Simulation summary

When TiGe2 (titanium digermanide) [I4/mmm] (cell parameters taken from MoGe2) is calculated with HSE06, the calculated energy band gap is 0.00 eV. When unstrained TiGe2 (Fddd) is measured, the band gap is 0 eV (metallic, no gap).
When Cr4Fe [I4/m] is calculated with r2SCAN+rVV10 (remark: doubtful: it includes the strain energy of another functional's geometry), the enthalpy of formation is 0.33 eV per atom.
When Al6Cu3Co [P3m1] (uniaxial [1-100] strain of -1.5%, laterally clamped) is calculated with EAM (force field), the energy relative to the unstrained structure is 1.357 meV per atom and the axial stress under uniaxial loading (tensile positive) is -1.912 GPa.
When MgIn2Se4 [I-4] is calculated with HSE06, the bulk modulus is 28 GPa.
When CrCu4Te3Se [Cm] is calculated with SOGGA11, the total magnetic moment per atom is 0.22 Bohr magnetons per atom.
We ran PBEsol on Ni5RuWNb [Pmm2] (biaxial ε∥ = -2%, (001) plane) and found that its near-Fermi-level density of states (DOS, window half-width ≈ 0.2 eV) is 1.200 states/eV per atom, its energy relative to the unstrained structure is 10.07 meV per atom and its avg. in-plane stress (+ = tension) is -6.764 GPa.
We ran r2SCAN on CdSe (cadmium selenide) [Fm-3m] ([110], [001] shear strain component = +5.4%) and found that its average nearest-neighbour interatomic distance is 2.846 angstrom, its minimum first-shell coordination distance d_min of Cd is 2.846 angstrom and its distance from Cd to its farthest first-shell neighbor is 2.846 angstrom.
We ran r2SCAN on Fe2As2O7 [P21/c] and found that its near-Fermi-level density of states (DOS, window half-width ≈ 0.4 eV) is 0.185 states/eV per atom, its spin polarisation near the Fermi level is -94.21 % and its highest spin magnetic moment among all atomic sites is 3.687 Bohr magnetons.
We ran MACE-MPA-0 (machine-learned potential) on CuTiB [P-3m1] and found that its volume per atom is 11.5 Å³/atom.
When Al7Cu2Pt5 [Cmmm] is calculated with PET-OMat-S (machine-learned potential), the enthalpy of formation is -0.76 eV per atom.
We ran TPSS on BiAu2Pt2Ba2AsSb2 [Pm] (remark: doubtful: it includes the strain energy of another functional's geometry) and found that its enthalpy of formation is -0.67 eV per atom.
We ran r2SCAN on Cd2Ge2PBi2As [P1] (P1 atomic arrangement with 50% mixed pairs) and found that its calculated energy band gap is 0.00 eV.
We ran PBEsol on Zn3CdSe2Te2 [Pmm2] and found that its bulk modulus is 54 GPa.
We ran LDA on Cu2AgAsSe4 [I-42m] and found that its enthalpy of formation is -0.09 eV per atom.
We ran r2SCAN on Cu2UP2O10 [C2/m] (biaxial ε∥ = +3%, (010) plane) and found that its total magnetic moment per atom is 0.00 Bohr magnetons per atom.
We ran PBEsol+D3 on Cs4AuI2Cl [P-1] (remark: doubtful) and found that its hole effective mass (harmonic mean over directions) is 2.683 m₀.
When InMnRh2 [P4/mmm] (UUD spin structure) is calculated with HSE06, the near-Fermi-level density of states (DOS, window half-width ≈ 0.4 eV) is 0.217 states/eV per atom, the spin polarisation near the Fermi level is 5.67 %, the highest spin magnetic moment among all atomic sites is 4.187 Bohr magnetons and the ΔE vs. the calculation with initially parallel spins is 20.55 meV per Mn atom.
When Co3Mn [P63/mmc] (biaxial ε∥ = -2%, (0001) plane) is calculated with PBEsol, the total magnetic moment per atom is 0.46 Bohr magnetons per atom. In the lab, unstrained Co0.75Mn0.25 (alloy, Fm-3m) shows a saturation moment per atom of 0.5 μB (magnetisation).
When SnGaCa [P63/mmc] is calculated with BEEF-vdW, the calculated energy band gap is 0.00 eV.
We ran mTASK on CTe2 (carbon ditelluride) [P42/mnm] (remark: doubtful) and found that its hole effective mass (harmonic mean over directions) is 1.191 m₀.
When SnRhCuSe4 [Imma] is calculated with HSE06, the calculated energy band gap is 0.80 eV.
We ran MVS on Ir2VAl [Fm-3m] and found that its total magnetic moment per atom is 0.50 Bohr magnetons per atom.
We ran rVV10 on C16H22Br6F2As2Sn [P-1] and found that its conduction-band effective mass is 1.59 m₀.
We ran HSE06 on Hg2PbS2Se [C2] and found that its calculated energy band gap is 1.84 eV.